Computed values

Within EAM (force field), L12 ZrPt3 (Pm-3m) (+1.5% biaxial strain in the (001) plane) is found to have a mean atomic volume of 17.5 Å3/atom. Experiment gives unstrained ZrPt3 (Pm-3m) a volume of 15.88 Å³/atom (diffraction).
Within GGA-PBEsol, NiGe (P4/nmm, no. 129) (-3% biaxial strain in the (110) plane) (remark: without LO-TO splitting) is found to have a maximum zone-center phonon frequency (no LO-TO splitting) of 335 cm-1.
Pd$_4$Hf$_3$Lu (Cm, no. 8) was studied in HSE, where its calculated E$_g$ equals 0.00 eV.
Within PET-OMat-S (machine-learned potential), Ga$_4$ZnMgO$_8$ (F-43m, no. 216) is found to have a mean atomic volume of 10.8 Å3/atom.
Within HSE, IrPt3 (Pmmm) is found to have a calculated E$_g$ of 0.00 eV.
ordered Si$_{0.5}$Ge$_{0.125}$Sn$_{0.375}$ (Pmm2, no. 25) was studied in HISS, where its mean atomic volume equals 25.0 Å3/atom.
LaInSe2 (R3m) was studied in SevenNet-l3i5 (machine-learned potential), where its softest optical mode frequency at q = 0 (negative if unstable) equals 10.17 cm-1.
D022 VNi3 (I4/mmm) (+1.6% uniaxial strain along [001], other dimensions held) was studied in GGA-PBEsol, where its calculated E$_g$ equals 0.00 eV.
PtAu3 (P4/mmm) was studied in optB86b-vdW+SOC, where its density of states within about 0.2 eV of the Fermi energy equals 0.466 states/eV per atom.
ordered Hg$_{0.5}$Zn$_{0.5}$Se (Pmn2$_1$, no. 31) was studied in GW (G0W0@r²SCAN), where its calculated E$_g$ equals 0.67 eV.
RuLaBa$_2$O$_6$ (P-1, no. 2) (+0.5% biaxial strain in the (100) plane) was studied in HSE (remark: not the ground state), where its maximum local spin moment equals 1.889 μ_B, its ΔE vs. the undeformed cell equals 0.424 meV/atom and its half-trace of the in-plane stress tensor (compression negative) equals 0.890 GPa. In experiments on unstrained RuLaBa2O6 (P-1), the ordered moment is 1.96 μB (powder, for Ru, neutron diffraction).
Within r²SCAN, CsGeF$_3$ (R3c, no. 161) is found to have a reciprocal of the direction-averaged inverse hole effective mass of 1.407 m_0.
Within GGA-PBEsol, BeCd$_3$Se$_4$ (R3m, no. 160) is found to have a softest optical mode frequency at q = 0 (negative if unstable) of 27.04 cm-1.
Ni$_3$La$_2$Si (P-6m2, no. 187) was studied in SevenNet-l3i5 (machine-learned potential), where its softest optical mode frequency at q = 0 (negative if unstable) equals 63.56 cm-1.
Within DFT-LDA, Mn2CoPt9 (P-3m1) (remark: not the ground state) is found to have a calculated E$_g$ of 0.00 eV.
Within GGA-PBEsol, Ta2FeCoPt4 (Cmmm) is found to have a ΔE$_f$ of -0.58 eV atom⁻¹.
Within SCAN+rVV10, SnGeSi (P-3m1) is found to have a ΔE$_f$ of 0.11 eV atom⁻¹.
Within r²SCAN+SOC, hexagonal TiB$_2$ is found to have a density of states within about 0.4 eV of the Fermi energy of 0.135 states/eV per atom.
Within r²SCAN, C54-TiSi$_2$ (+2.4% uniaxial strain along [001]) is found to have an electron-phonon interaction constant lambda of 0.308 and a mean free path of electrons at room temperature of 10.95 nm.
BaLiP (P-6m2, no. 187) was studied in rev-vdW-DF2 (remark: without LO-TO splitting), where its maximum zone-center phonon frequency (no LO-TO splitting) equals 375 cm-1.
SnNi$_4$Y (Cmmm, no. 65) was studied in HSE, where its softest optical mode frequency at q = 0 (negative if unstable) equals 80.80 cm-1.
Within LAK, ordered Mg$_{0.5}$Cd$_{0.5}$Te (P-4m2, no. 115) (-1.2% biaxial strain in the (001) plane) is found to have a mean atomic volume of 35.8 Å3/atom.
Within OFR2, MoVP$_2$ (Pmm2, no. 25) (3 + 3 superlattice) (remark: doubtful: it includes the strain energy of another functional's geometry) is found to have a ΔE$_f$ of -0.76 eV atom⁻¹.
Within r²SCAN, zinc-blende GaSb (F-43m) (+1.2% shear strain between [001] and [110]) is found to have a ΔE vs. the undeformed cell of 0.564 meV/atom and a shear stress τ of 0.524 GPa.